How well do first-principles methods describe BaAlSiH (P3m1)?

Lattice constant a
- calculated, rVV10: 4.333 Å
- calculated, DFT-PBEsol: 4.3 Å
- calculated, DFT-PBE: 4.329 Å
- calculated, DFT-HSE06: 4.306 Å
- lab: 4.309 Å (powder)